DFT results

In experiments on bulk MgTa2O6 (P42/mnm), the band gap is 4.28 eV (absorption edge in optical transmission).
Q: What does DFT-PBE give for the trirutile-type MgTa2O6 (001) surface (thickness t = 18.5 Å)?
A: The theoretical E_g^dir is 2.769 eV.

Task: estimate the HSE06@PBE result for a two-dimensional structure of ordered In0.5Ga0.5Se (space group Cm, no. 8) (4-layer-thick film).
Answer: theoretical E_g^dir 2.157 eV

As measured, bulk AlSb (zincblende, F-43m) has a smallest direct gap of 2.3 eV (0 K, at zone centre).
Q: What does HSE06@PBE give for the zincblende AlSb (110) surface (thickness t = 13.2 Å)?
A: The theoretical E_g^dir is 1.824 eV.

Q: What does DFT (r2SCAN) give for Ba2LaTaO6 (space group C2/m, no. 12)?
A: The theoretical E_g^dir is 4.301 eV.

Task: estimate the PBE+D3 result for BiSb3Se2Te4 (space group Pm).
Answer: theoretical E_g^dir 0.224 eV

Task: estimate the DFT-PBE result for Cd2SnO4 (space group Pbam, no. 55).
Answer: theoretical E_g^dir 0.456 eV

Task: estimate the DFT-PBEsol result for the ordered Sn0.5Ge0.5O2 (001) surface (space group P2_1/c, no. 14) (thickness t = 9.8 Å).
Answer: theoretical E_g^dir 0.906 eV

Task: estimate the hybrid DFT (HSE06) result for the Sr2FeH6 (111) surface (space group Fm-3m, no. 225) (thickness t = 4.3 Å) (remark: doubtful).
Answer: theoretical E_g^dir 2.574 eV

Q: What does DFT (LDA) give for the Cs2NaScF6 (110) surface (space group Fm-3m, no. 225) (thickness t = 9.1 Å)?
A: The theoretical E_g^dir is 6.019 eV.

Experiment gives bulk SiO2 (P42/mnm) an optical gap of 8.75 eV (single crystal, 290 K, optical absorption threshold).
Q: What does HSE06@PBE give for the alpha-cristobalite SiO2 (100) surface (space group P4_12_12, no. 92) (thickness t = 5.0 Å)?
A: The theoretical E_g^dir is 7.668 eV.

Task: estimate the HSE06@PBE result for ordered Ga0.5Al0.5As (space group P3m1, no. 156).
Answer: theoretical E_g^dir 1.445 eV

Q: What does HSE06@PBE give for the ordered Hf0.5Zr0.5O2 (010) surface (space group Pmmn, no. 59) (thickness t = 7.2 Å)?
A: The theoretical E_g^dir is 5.501 eV.

Q: What does rev-vdW-DF2 give for a two-dimensional structure of ZrSnS4 (space group P2/m, no. 10) (2-layer-thick film)?
A: The theoretical E_g^dir is 0.793 eV.

In experiments on NaBiS2 (alloy, Fm-3m), the band gap is 1.4 eV (nanostructure, optical absorption).
Task: estimate the rSCAN result for the NaBiS2 (11-20) surface (space group R-3m, no. 166) (thickness t = 8.1 Å).
Answer: theoretical E_g^dir 2.334 eV

Task: estimate the DFT-PBE result for the (010) surface of Ga2Al3As3Sb2 (space group Cm) (8.4 Å film).
Answer: theoretical E_g^dir 1.007 eV

Q: What does PBE0@PBE give for the ordered Sn0.5Si0.5O2 (010) surface (space group Cmmm, no. 65) (thickness t = 9.8 Å)?
A: The theoretical E_g^dir is 3.690 eV.

Q: What does DFT-PBE give for LuCuS2 (space group P3m1, no. 156)?
A: The theoretical E_g^dir is 2.089 eV.

Task: estimate the PBE+D3(BJ) result for a sheet of Sb2SeSTe (space group P2/m) (1 layer).
Answer: theoretical E_g^dir 1.128 eV

Task: estimate the DFT-PBEsol result for HgAs2O6 (space group P-31m, no. 162).
Answer: theoretical E_g^dir 1.115 eV

Task: estimate the DFT-PBEsol result for a two-dimensional structure of TaVO5 (space group P2_1/m, no. 11) (2-layer-thick film).
Answer: theoretical E_g^dir 2.162 eV

Experimentally, bulk CdSe (wurtzite, P63mc) has a band gap of 1.73 eV.
Task: estimate the rSCAN result for the (10-10) surface plane of cadmoselite (CdSe) (thickness t = 11.2 Å).
Answer: theoretical E_g^dir 1.558 eV

Task: estimate the DFT (r2SCAN) result for the (001) surface of GaNbO4 (space group C2/m) (6.3 Å film).
Answer: theoretical E_g^dir 4.293 eV

Task: estimate the DFT-PBE result for the Ga2Al3P4As (11-20) surface (space group R3m, no. 160) (thickness t = 7.9 Å).
Answer: theoretical E_g^dir 1.495 eV

Q: What does HSE06@PBE give for InGa3Se4 (space group P21/m)?
A: The theoretical E_g^dir is 1.467 eV.